DFT results

We ran WC on In2AgCuS4 [I-4] (remark: doubtful: the gap is so narrow that the bands may be crossed or inverted) and found that its theoretical band gap is 0.0 eV.

When c-BN ((111) in-plane biaxial strain of +0.5%) is calculated with DFT-LDA, the energy relative to the unstrained cell is 0.980 meV/atom and the mean in-plane stress, positive in tension is 5.409 GPa.

When Pd2La2O3N [Fmmm] is calculated with r2SCAN meta-GGA, the lowest optical phonon at the zone centre (negative if imaginary) is -289.2 cm⁻¹.

We ran vdW-DF on NaSr2LaSe4 [P2/m] (-1% biaxial strain in the (001) plane) and found that its energy relative to the unstrained cell is 1.367 meV/atom and its mean in-plane stress, positive in tension is -0.722 GPa.

We ran WC on Pd2YLaMg2Si4 [C222] and found that its volume is 18 Å³ per atom.

When PSe2S3F [P1] is calculated with evGW0@r2SCAN, the theoretical band gap is 2.3 eV.

We ran BEEF-vdW on AlNi2Mg [P4/mmm] (remark: without LO-TO splitting) and found that its highest zone-center phonon is 343 cm⁻¹.

We ran HSE06 hybrid DFT on RhIr2V [P4/mmm] ((110) in-plane biaxial strain of -2%) (remark: without LO-TO splitting) and found that its highest zone-center phonon is 260 cm⁻¹.

When Ba2AgAu4Sb3 [P-4m2] is calculated with PET-MAD-S 1.6 (machine-learned potential), the volume is 26 Å³ per atom.

When MgBe2ZnS4 [P-42m] is calculated with GGA-PBEsol, the elastic Debye temperature is 467.3 K.

When SiSe2 [P3221] is calculated with GGA-PBEsol, the lowest optical phonon at the zone centre (negative if imaginary) is 32.33 cm⁻¹, the mean electronic relative permittivity is 8.358, the long-wavelength refractive index (mean over directions) is 2.891 and the birefringence (extraordinary less ordinary index) is 0.322.

When Cr3VSeS5 [P1] is calculated with MACE-MPA-0 (machine-learned potential) (remark: not the ground state), the volume is 18 Å³ per atom.

When CuRuW2 [Cmmm] (fixed W2RuPt cell) is calculated with HSE06 hybrid DFT (remark: doubtful), the mean Fermi velocity is 6.007 10⁵ m/s.

We ran B3PW91 on ZnHg2BeTe4 [R3m] and found that its theoretical smallest direct gap is 1.098 eV.

When AgBiOSe [P4/nmm] is calculated with mBJ, the hole mass (harmonic mean over directions) is 0.559 m_e.

When ordered P2Se0.75S0.25 [Cm] is calculated with vdW-DF3-opt2, the formation energy is 0.0 eV per atom.

We ran SevenNet-0 (machine-learned potential) on Ba2CoZnO2Se2 [P3m1] (remark: not the ground state) and found that its volume is 24 Å³ per atom.

We ran GGA-PBEsol on AlNi2Si2 [P-3m1] and found that its bulk modulus is 167 GPa.

When Cd2Cs2OSe2 [C2/m] is calculated with GGA-PBEsol, the static dielectric constant is 12.

When In2Ag2MgLa [P-3m1] is calculated with GGA-PBEsol, the resistivity times mean free path, ρλ (in the basal plane) is 15.52 10⁻¹⁶ Ω m², the resistivity times mean free path, ρλ (along c) is 10.78 10⁻¹⁶ Ω m², the Poisson's ratio (Hill average) is 0.355, the longitudinal speed of sound in a polycrystal is 3.553 km/s, the transverse speed of sound in a polycrystal is 1.683 km/s and the elastic Debye temperature is 198.2 K.

We ran GGA-PBEsol on Mg2GeO4 [Fd-3m] and found that its volume is 10 Å³ per atom. Experiment gives it a volume of 10.01 Å³/atom (diffraction).

We ran GGA-PBEsol on Rb2AgSb [Cmcm] and found that its formation energy is -0.4 eV per atom.

We ran GGA-PBEsol on PdPt2Ge [Fmmm] and found that its theoretical band gap is 0.0 eV.

We ran r2SCAN meta-GGA on InHgAsSe [R3m] and found that its volume is 29 Å³ per atom.